Calculations on CuLiTe (R-3m, #166) with HSE06 hybrid DFT yield a calculated band gap of 2.3 eV. With HSE06 hybrid DFT, we obtain for Br2Cl3Nb (P6_3/mmc, #194) a calculated band gap of 3.0 eV. With HSE06 hybrid DFT, we obtain for LiReN2 (P63/mmc) a calculated band gap of 0.8 eV. Calculations on GaP3Sr3 (Cmce, #64) with HSE06 hybrid DFT yield a calculated band gap of 1.4 eV. Calculations on FeS3Si (R3c, #161) with HSE06 hybrid DFT yield a calculated band gap of 2.6 eV. When CdP2Sn (I-42d) is measured, the band gap is 1.23 eV (77 K, direct, A transition, photoluminescence). With r²SCANh, we obtain for CdP2Sn chalcopyrite a calculated band gap of 1.3 eV. Calculations on Cl6KMoV (P3, #143) with HSE06 hybrid DFT yield a calculated band gap of 2.6 eV. With r2SCAN meta-GGA, we obtain for Al3Br3I12La2 (R-3c, #167) a calculated band gap of 2.8 eV. With HSE06 hybrid DFT, we obtain for KBO2 (Cmc21) a calculated band gap of 5.8 eV. Measurements on O4PY (I41/amd) find an optical gap of 8.55 eV (powder, 7 K, exciton peak in VUV luminescence excitation spectrum). With HSE06 hybrid DFT, we obtain for zircon-type O4PY a calculated band gap of 7.8 eV. With HSE06 hybrid DFT, we obtain for InP2Se6Tl (R-3, #148) a calculated band gap of 1.4 eV. In the lab, O8Sr3V2 (R-3m) shows an optical gap of 3.85 eV (rhombohedral, fundamental absorption boundary, optical absorption). With r2SCAN meta-GGA, we obtain for O8Sr3V2 (R-3m, #166) a calculated band gap of 4.1 eV. With HSE06 hybrid DFT, we obtain for BiEuRb (P4/nmm, #129) a calculated band gap of 1.2 eV. Calculations on AgKS (P-6m2, #187) with HSEsol yield a calculated band gap of 1.1 eV. With r²SCAN+U+rVV10, we obtain for Cl8CrTl5 (Cmmm, #65) a calculated band gap of 2.0 eV. Calculations on Rb3Pb3Bi (R3c) with r2SCAN meta-GGA yield a calculated band gap of 1.1 eV. Measurements on O2Zr (phase not stated) find a band gap of 5.8 eV (gate oxide). With r²SCANh, we obtain for cotunnite-type O2Zr a calculated band gap of 4.3 eV. With r2SCAN meta-GGA, we obtain for LiB3C (Pnma) a calculated band gap of 1.2 eV. With HSE06 hybrid DFT, we obtain for InS4Tl3 (P-3m1, #164) a calculated band gap of 0.5 eV. Calculations on Hf2LaNaO6 (R3, #146) with DD-r²SCANH with spin-orbit coupling yield a calculated band gap of 6.7 eV. With HSE06 hybrid DFT, we obtain for Cs2H5Ru (Cm, #8) a calculated band gap of 2.5 eV. With HSE06 hybrid DFT, we obtain for PoSe4Tl2 (C2/m, #12) a calculated band gap of 1.0 eV. With HSE06 hybrid DFT, we obtain for BaTaPN4 (I-4) a calculated band gap of 3.9 eV. Calculations on As4Ba2CoMn3 (P4_2/mcm, #132) with r2SCAN meta-GGA yield a calculated band gap of 0.1 eV.